Within PBE, SrGaSnH (space group P3m1) (+1.6% biaxial strain in the (0001) plane) is found to have a volume of 23.1 Å³/atom. Experimentally, unstrained SrGaSnH (P3m1) has a volume of 22.59 Å³/atom (diffraction).

delta-Al3Ni2 was studied in PBEsol, where its volume equals 13.5 Å³/atom.

Within r²SCAN, B2 MgAg (under biaxial strain of +1.5% in the (001) plane) (remark: doubtful: the k-mesh, or the interpolation on it, may be too coarse) is found to have a volume of 18.2 Å³/atom. As measured, unstrained MgAg (Pm-3m) has a volume of 18.16 Å³/atom (diffraction).

ordered Mg0.5Zn0.5O (space group R-3m, no. 166) (+0.8% strain applied along the [1-100] axis) was studied in LDA, where its volume equals 9.2 Å³/atom.

ordered AlP0.5Sb0.5 (space group R3m, no. 160) was studied in PET-OMAD-S (machine-learned potential), where its volume equals 24.5 Å³/atom.

CrB-type NiB was studied in rev-vdW-DF2, where its volume equals 8.0 Å³/atom. Experimentally, it has a volume of 8.02 Å³/atom (diffraction).

Within PBEsol, scheelite-type BaMoO4 is found to have a volume of 16.3 Å³/atom. When it is measured, the volume is 16.67 Å³/atom (298 K, diffraction).

Ca3NSb (space group Pm-3m, no. 221) (under biaxial strain of -3% in the (111) plane) was studied in PBEsol, where its volume equals 21.2 Å³/atom. Experimentally, unstrained Ca3NSb (Pm-3m) has a volume of 22.87 Å³/atom (diffraction).

Within LDA, half-Heusler YPtBi is found to have a volume of 23.9 Å³/atom.

GaBP2 (space group P3m1, no. 156) (P = 1.5 GPa) was studied in WC, where its volume equals 15.5 Å³/atom.

Within AM05, ZnCu2Ge (space group Fm-3m, no. 225) is found to have a volume of 13.2 Å³/atom.

Within PET-OMAD-S (machine-learned potential), PdGa (space group P2_13, no. 198) is found to have a volume of 14.5 Å³/atom. Measurements on PdGa (P213) find a volume of 14.68 Å³/atom (295 K, diffraction).